Simulation summary

| Crystal | Space group | Theory | Remark | Result | observed |
|---|---|---|---|---|---|
| SnGe4O9 | C2 | r2SCAN meta-GGA | - | crystallographic density D_x 5.13 g cm⁻³; E_compound − E_competing phases 73 meV/atom; E_coh 4.86 eV/atom | - |
| CuFeO3 | R-3 | PBE0 | - | maximum on-site magnetic moment 3.90 μB; J_s 0.72 T | - |
| rutile FeF2 | P42/mnm, #136 | r2SCAN meta-GGA | - | maximum on-site magnetic moment 3.39 μB; J_s 0.00 T; lowest energy among non-FM spin configurations, referenced to FM -34 meV per magnetic atom | ordered moment 3.93 μB (rutile, single crystal, for Fe, high-energy nonresonant magnetic x-ray diffraction); FeF2 (amorphous): saturation moment per atom 1.3 μB (film, approximate; saturated at high field, below 21 K, magnetization) |
| Ni2MnTe3 | P21/m | r²SCAN+rVV10 | the magnetic order is undecided | magnetic moment 0.42 Bohr magnetons per atom | - |
| BaC6 | P63/mmc, #194 | r2SCAN meta-GGA | - | shear modulus G 95 GPa; elastic modulus 234 GPa | - |
| SrZn2O3 | Immm, #71 | r2SCAN meta-GGA | - | maximum directional lattice thermal conductivity at 300 K from the Boltzmann transport equation with r2SCAN 5.00 W/(m K) | - |
| Ca3PdSi3 | Cmcm, #63 | isotropic Eliashberg theory in r²SCAN | - | r2SCAN superconducting transition temperature from isotropic Eliashberg theory including any spin-orbit correction 0.6 K | - |
| NiAs-type MgSe | P63/mmc, #194 | r²SCAN+rVV10 | - | bulk modulus K 68 GPa | MgSe (Fm-3m): bulk modulus 62.8 GPa (powder, energy-dispersive X-ray diffraction under pressure) |